Calculated properties

| crystal | space group | method | remark | result | measured |
|---|---|---|---|---|---|
| Ca₃HgZn₂Te₆ | P3m1, trigonal | LDA | - | ΔHf -0.76 eV per atom | - |
| ilmenite-type MnSnO3 | R-3 | SevenNet-l3i5 (machine-learned potential) | not the ground state | atomic volume 12.6 Å3/atom | volume = 12.02 Å³/atom (diffraction) |
| Al₄BP₅ | R3m, rhombohedral | GFN1-xTB (tight binding) | - | lowest optical-branch frequency at the BZ center (negative for an imaginary mode) 67.08 cm-1 | - |
| Sr6Ca2N4Se | R3m | HSE06 | - | ΔHf -0.75 eV per atom | - |